Simulation summary

monoclinic PbCu2O2(OH)2 [#9] was studied in DFT (r2SCAN), where its mean atomic volume equals 12 Å^3/atom.
tetragonal SrBe2N2 [#140] was studied in DFT (r2SCAN), where its crystallographic density D_x equals 3.75 g/cm^3, its E_compound − E_competing phases equals -122 meV/atom and its E_coh equals 5.02 eV/atom.
Within DFT (r2SCAN), orthorhombic U2NiSi3 [#69] is found to have a calculated band gap of 0.0 eV.
tetragonal GdBe2Si2 [#139] was studied in DFT (r2SCAN), where its crystallographic density D_x equals 5.16 g/cm^3, its E_coh equals 4.53 eV/atom and its DOS at E_F equals 0.291 per eV per atom.
Measurements on La2CoMnO6 (P21/c) find a saturation moment per atom of 0.568 μB (powder, 5 K, vibrating-sample magnetometry at 5 T). monoclinic lanthanum cobalt manganite [#14] was studied in r2SCAN+U, where its largest atom-resolved magnetic moment equals 2.76 μ_B, its μ_0M_s equals 0.59 T and its min(E_non-FM) − E_FM equals 11 meV per magnetic atom.
In the lab, FeF3 (R-3c) shows a formation enthalpy of -1042 kJ/mol, or -2.7 eV/atom (298 K). Within DFT (PBE), rhombohedral iron trifluoride [#167] is found to have a ΔH_f of -2.2 eV/atom.
KOs2O6 [P63/mmc] was studied in DFT (PBE), where its total magnetic moment per atom equals 0.0 μB per atom.
Within r2SCAN+U, tetragonal Sr2CrTcO6 [#87] is found to have a crystallographic density D_x of 5.90 g/cm^3, an E_compound − E_competing phases of -51 meV/atom and a DOS at E_F of 0.29 per eV per atom.
Ca5(O2)4Cl2 [C2] was studied in DFT (r2SCAN), where its ΔH_f equals -2.3 eV/atom.
cubic TiMnPdAl [#216] was studied in DFT (r2SCAN), where its G-modulus equals 30 GPa and its Young's modulus equals 83 GPa.
Within r2SCAN+rVV10, NaCaUCl6 [P3] is found to have a bulk elastic modulus of 45 GPa.
Within DFT (r2SCAN), rhombohedral La2MnH7 [#166] is found to have an optical dielectric constant calculated with r2SCAN of 5.39.
ThVF6 [Fm-3m] was studied in r2SCAN+U, where its mean atomic volume equals 20 Å^3/atom.
Within hybrid DFT (HSE06), K2S2O8 [P-1] is found to have a calculated smallest direct band-gap energy E_g,dir of 6.36 eV.
trigonal HoTeF [#164] was studied in r2SCAN+rVV10, where its mean atomic volume equals 25 Å^3/atom.
Within r2SCANh, monoclinic KLiZnCl4 [#3] is found to have a calculated smallest direct band-gap energy E_g,dir of 5.98 eV, a crystallographic density D_x of 2.27 g/cm^3 and an E_compound − E_competing phases of 9 meV/atom.
cubic CsCoO2 [#227] was studied in DFT (r2SCAN), where its calculated band gap equals 0.4 eV.
Within DFT (r2SCAN), triclinic K5Ag3F12 [#2] is found to have a crystallographic density D_x of 3.67 g/cm^3, an E_compound − E_competing phases of -2 meV/atom, an E_coh of 3.37 eV/atom and a DOS at E_F of 0.19 per eV per atom.
Within rev-vdW-DF2, hexagonal antimony pentachloride [#194] is found to have a crystallographic density D_x of 2.65 g/cm^3 and an E_compound − E_competing phases of 29 meV/atom.
K2CoBr4 [P21/m] was studied in DFT (r2SCAN), where its crystallographic density D_x equals 3.25 g/cm^3, its E_compound − E_competing phases equals -19 meV/atom and its E_coh equals 3.11 eV/atom.
orthorhombic Ba2La2Mn4O11 [#65] was studied in r2SCAN+U, where its largest atom-resolved magnetic moment equals 3.31 μ_B, its μ_0M_s equals 0.00 T and its min(E_non-FM) − E_FM equals -9 meV per magnetic atom.
Within r2SCAN+U, orthorhombic MgNiTiO4 [#74] is found to have a max. AM spin splitting of 0.29 eV, an average altermagnetic spin splitting of 0.041 eV and an energy of the lowest non-altermagnetic order relative to the lowest altermagnetic order of 25.8 meV per magnetic atom.
tetragonal SrMnCmO4 [#107] was studied in DFT (r2SCAN) (remark: the magnetic order is undecided), where its largest atom-resolved magnetic moment equals 6.34 μ_B, its μ_0M_s equals 0.38 T, its magnitude of the spin polarisation P at the Fermi energy equals 100 % and its min(E_non-FM) − E_FM equals -19 meV per magnetic atom.
α-quartz beryllium fluoride was studied in DFT (r2SCAN), where its total magnetic moment per atom equals 0.0 μB per atom.
Within r2SCAN+rVV10, monoclinic NaTlS [#11] is found to have a mean atomic volume of 25 Å^3/atom.
monoclinic RbInH2 [#12] was studied in hybrid DFT (HSE06), where its calculated band gap equals 2.0 eV.
Within r2SCAN+rVV10, tetragonal LiGeBO4 [#82] is found to have a total magnetic moment per atom of 0.0 μB per atom.
TaW2Co3P3 [Amm2] was studied in DFT (PBE), where its ΔH_f equals -0.6 eV/atom.
Within DD-r2SCANH with spin-orbit coupling, LaCuS2 [P21/c] is found to have a calculated band gap of 2.3 eV.
orthorhombic CaLuAgTe3 [#44] was studied in DFT (r2SCAN), where its total magnetic moment per atom equals 0.0 μB per atom.
Within hybrid DFT (HSE06), tetragonal barium cyanamide is found to have a total magnetic moment per atom of 0.0 μB per atom.
rhombohedral RaThBr6 [#148] was studied in HSE06 with spin-orbit coupling, where its difference between the direct and fundamental band gaps (HSE06+SOC) equals 0.13 eV and its HSE06 band gap reduction due to spin-orbit coupling equals 0.13 eV.